First-principles data

Compound, Symmetry, Case, Functional, Remark, Result, experiment
TiTaFe4SnGe, P4/mmm, -, DFT-r2SCAN, -, calculated band gap Eg 0.00 eV, -
(0001) intermetallic Ru3Rh surface, #194, -, DFT-PBEsol, -, work function φ 5.24 eV, -
tin niobium fluoride SnNbF6, #64, -, HSE06+D3, -, average volume per atom 13.5 Å^3/atom, -
LiCoPO5H, #2, -, r2SCAN+U, -, magnetic moment 0.00 μ_B/atom, -
Ba3Sn4Ge2, Pnma, (031) surface, DFT-r2SCAN, -, surface energy 0.45 J m-2, -
strontium lanthanum scandium oxide Sr2LaScO5, #12, -, DFT-r2SCAN, -, average volume per atom 15.6 Å^3/atom, -
lanthanum molybdenum oxide LaMoO3, #167, -, r2SCAN+U, -, maximum altermagnetic splitting ΔE_max 0.13 eV; average altermagnetic spin splitting 0.027 eV; energy by which the lowest altermagnetic ordering is favored over its best non-AM competitor 31.2 meV per magnetic atom, -
SrB4O7, #62, -, DFT-HSE06, -, average volume per atom 8.4 Å^3/atom, SrB4O7 (Pmn21): volume 8.42 Å³/atom (diffraction)
indium nitride In2N, #115, -, DFT-r2SCAN, -, calculated band gap Eg 0.00 eV, -
(2 0 -1) SnPO3Cl3 surface, #12, -, DFT-r2SCAN, -, surface energy 0.10 J m-2, -
yttrium iron cobalt germanide Y2Fe3CoGe4, #21, -, DFT-r2SCAN, -, enthalpy of formation -0.46 eV/atom, -
GaAgSiO5, #129, -, DFT-r2SCAN, the magnetic order is undecided, magnetic moment 0.25 μ_B/atom, -